Calculated properties

- TlCrRhO₄ (No. 15): DFT-r2SCAN highest spin magnetic moment among all atomic sites 2.840 μB
- CaCo₄O₈ (No. 166), [0001] axis strained uniaxially by -1%: DFT-PBEsol highest spin magnetic moment among all atomic sites 0.410 μB, strain energy per atom 0.366 meV atom⁻¹, uniaxial stress σ (positive in tension) -1.126 GPa
- Cu₆FeGeS₈ (No. 216), under 5 GPa pressure: DFT-PBEsol (remark: doubtful) highest spin magnetic moment among all atomic sites 2.232 μB
- SrPbNd4O8 (Amm2): DFT-PBE (remark: doubtful: the run may have ended in a false, metastable or unconverged electronic or spin state) highest spin magnetic moment among all atomic sites 2.873 μB
- YBiCr₂O₆ (No. 146), (0001) biaxial strain, ε = +3.6%: DFT-PBE highest spin magnetic moment among all atomic sites 2.722 μB, strain energy per atom 21.41 meV atom⁻¹, average in-plane normal stress (+ tensile, − compressive) 7.591 GPa
- LaBiFe₂O₆ (No. 146), (0001) biaxial strain, ε = -1%: DFT (LDA) highest spin magnetic moment among all atomic sites 3.845 μB
- CaCuV₄O₁₂ (No. 2): DFT-PBE highest spin magnetic moment among all atomic sites 0.590 μB
- CaCoHg (Pmc21): DFT-PBE highest spin magnetic moment among all atomic sites 1.400 μB
- LaFe₂NiIn₆ (No. 59): DFT-PBE highest spin magnetic moment among all atomic sites 2.290 μB
- silver chromium diselenide (AgCrSe₂) (No. 160), magnetic moments reversed on every other (101̄0) plane: mBJ highest spin magnetic moment among all atomic sites 2.714 μB [measured: AgCrSe2 (layered R3m, ordered Ag): ordered moment 2.58 μB (for Cr, 1.5 K, neutron powder diffraction)]
- CrMnSi₂ (No. 31), constrained to the TiMnSi₂ lattice: DFT-r2SCAN highest spin magnetic moment among all atomic sites 2.529 μB
- Gd₄Fe₃B₆ (No. 166): PBE+U highest spin magnetic moment among all atomic sites 7.010 μB
- Li₄V₃Cr₅O₁₆ (No. 8): DFT-r2SCAN highest spin magnetic moment among all atomic sites 2.920 μB
- Mn₄Al₃B₂ (No. 123): DFT-PBE highest spin magnetic moment among all atomic sites 1.320 μB
- EuBaHfTiO₆ (No. 216), constrained to the EuSrHfTiO₆ lattice: DFT-PBE highest spin magnetic moment among all atomic sites 6.568 μB
- Sr₂HfFeO₆ (No. 225), moments aligned ferromagnetically: revPBE highest spin magnetic moment among all atomic sites 1.580 μB